Sr₃SbBr₃ in Pm3̄m was studied in HSEsol, where its calculated least direct gap equals 2.14 eV, its calculated band gap with spin-orbit coupling equals 1.96 eV, its density equals 4.03 g/cm³ and its energy above competing phases equals 9 meV/atom.

Y₂Li₃AsP₂ in R3m was studied in r²SCANh, where its calculated least direct gap equals 1.46 eV and its density equals 3.82 g/cm³.

Bi₄Cu₃La₃ in I4̄3d was studied in HSE06, where its calculated least direct gap equals 0.59 eV.

Within HSEsol, Au₃KS₂ in P3̄m1 is found to have a calculated least direct gap of 2.70 eV and a density of 7.15 g/cm³.

UBO₄ in I4₁/amd was studied in r²SCAN+U, where its calculated least direct gap equals 1.43 eV.

WVSr₂O₆ in I4/m was studied in r²SCAN+U, where its calculated least direct gap equals 1.00 eV.

Within r²SCAN+rVV10, TaTlCs₂Se₄ in I4̄2m is found to have a calculated least direct gap of 2.77 eV.

Si₂N₃H in Cmc2₁ was studied in HSE06, where its calculated least direct gap equals 6.74 eV, its density equals 2.74 g/cm³ and its energy above competing phases equals -18 meV/atom.

Within r²SCAN+U, TiCoLi₂O₄ in P2/c is found to have a calculated least direct gap of 2.69 eV.

Within r²SCAN+rVV10, EuKPO₄ in P2₁/m is found to have a calculated least direct gap of 0.93 eV.

Within r²SCAN, CuCa₂LiN₂ in Pmmm is found to have a calculated least direct gap of 0.53 eV.

RbLu2F7 in C2/m was studied in HSE06, where its calculated least direct gap equals 9.03 eV.

ordered TlBr₀.₅Cl₀.₅ in Fm3̄m was studied in HSE06, where its calculated least direct gap equals 2.64 eV.

Within r²SCAN+U, MnTlPO₄ in Pna2₁ is found to have a calculated least direct gap of 3.17 eV.

MnFeO₄H₂ in Pmn2₁ was studied in r²SCAN, where its calculated least direct gap equals 0.75 eV.

In the lab, LuAlO3 (perovskite, Pnma) shows a density of 8.34 g/cm³ (single crystal). LuAlO3 in C2/c was studied in HSE06, where its calculated least direct gap equals 6.03 eV, its density equals 6.75 g/cm³ and its energy above competing phases equals 54 meV/atom.

Within HSE06, monoclinic Na₂CO₃ is found to have a calculated least direct gap of 6.06 eV.

Within HSE06, SnTiPb₂O₆ in P4mm is found to have a calculated least direct gap of 3.43 eV, a density of 8.48 g/cm³ and an energy above competing phases of 52 meV/atom.

Within HSE06, LiCuP2N4 in I-4 is found to have a calculated least direct gap of 4.07 eV.

TaTlF₆ in R3̄m was studied in HSE06, where its calculated least direct gap equals 7.00 eV, its density equals 5.57 g/cm³ and its energy above competing phases equals 9 meV/atom.

CrMnF₅ in C2/c was studied in HSE06, where its calculated least direct gap equals 4.11 eV.

BeBaSi₂Te₆ in P1 was studied in PBEsol, where its calculated least direct gap equals 1.28 eV.

Within r²SCAN+D4, C₃PN₃ in R3c is found to have a calculated least direct gap of 4.05 eV.

Fe3Mo2Cl12 in P1 was studied in r²SCAN+U+rVV10, where its calculated least direct gap equals 2.77 eV.

Within HSE06, CsBr₃ in Pnma is found to have a calculated least direct gap of 3.36 eV.

Mn₅Br₆Cl₆ in P1 was studied in r²SCAN+rVV10, where its calculated least direct gap equals 0.13 eV.

Within r²SCAN, ThMgBaO₄ in Cmc2₁ is found to have a calculated least direct gap of 4.01 eV.

In experiments on VNa3S4 (P-421c), the optical gap is 2.1 eV (roughly, at an unstated temperature, by diffuse reflectance, on a powder). VNa₃S₄ in I4̄3m was studied in HSE06, where its calculated least direct gap equals 1.98 eV.

Au₂Cs₃Br in P4/mmm was studied in HSE06, where its calculated least direct gap equals 2.49 eV.

Within HSE06, BaLaCuSe3 in Cmcm is found to have a calculated least direct gap of 2.25 eV, a density of 5.67 g/cm³ and an energy above competing phases of -48 meV/atom.

CoYO₃ in Pnma was studied in PBE, where its calculated least direct gap equals 0.35 eV.

Within HSE06, TlBiSe2 in R-3m is found to have a calculated least direct gap of 0.47 eV.